Crystal & Space group & measured & Theory & Atomic volume [Å³ per atom] \\
\hline
ordered Zr$_{1.5}$Ti$_{1.5}$Mo$_2$Te$_{1.5}$Se$_{3.5}$S$_5$ & P3 & - & r2SCAN+rVV10 & 22.7 \\
SnO(SO$_4$) & P$\bar{1}$ & - & HSE06 & 12.7 \\
Rb$_2$LiY$_4$CuTa$_8$O$_{28}$ & C2 & - & HSE06 & 14.1 \\
CuRb$_2$Se$_2$TaTe$_2$ & C2/c & - & r2SCAN+rVV10 & 33.5 \\
Y$_2$Co$_3$NiGe$_4$ & P$\bar{4}$m2 & - & r2SCAN & 15.9 \\
monoclinic Ba4 Ce1 Mn3 O32 P8 & C2/m, No. 12 & - & HSE06 & 14.0 \\
CuSc$_2$SbTe$_2$ & P2/m & - & r2SCAN+rVV10 & 25.1 \\
CsAg$_2$VO$_4$ & I$\bar{4}$2m & - & r2SCAN+rVV10 & 16.4 \\
Cu2InSn & P4/mmm & - & r2SCAN & 17.7 \\
eta′-Cu$_6$Sn$_5$ & - & volume = 17.78 Å³/atom (diffraction) & r2SCAN & 17.7 \\
chalcopyrite CuGaSe$_2$ & I$\bar{4}$2d & volume = 21.76 Å³/atom (293 K, diffraction) & r2SCAN+rVV10 & 21.6 \\
Be3Po2Te & Cmc21 & - & HSE06 & 24.0 \\
RbHfAsS & R3m & - & r2SCANh & 25.6 \\
TaMoB$_3$ & Cmcm & - & r2SCAN & 9.6 \\
SrPr2Al2O7 & I4/mmm & - & r2SCAN+rVV10 & 11.8 \\
Li2GdSiO3N & Cm & - & r2SCAN & 10.3 \\